Calculated properties

Within LDA, a two-dimensional crystal of C (Fmmm, no. 69) (3 layers) is found to have a work function of 4.52 eV. As measured, C (graphene, P63/mmc) has a work function of 4.6 eV (monolayer).
Within PBE, the (11-20) surface plane of TaNbCN (R3m, no. 160) (4.7 Å film) is found to have a work function of 4.11 eV.
The (101) surface plane of PdNi2 (I4/mmm, no. 139) (5.2 Å film) was studied in PBE, where its work function equals 4.66 eV.
The (001) surface plane of Ni3Al4 (C2/m, no. 12) (4.5 Å film) was studied in LDA, where its work function equals 4.34 eV.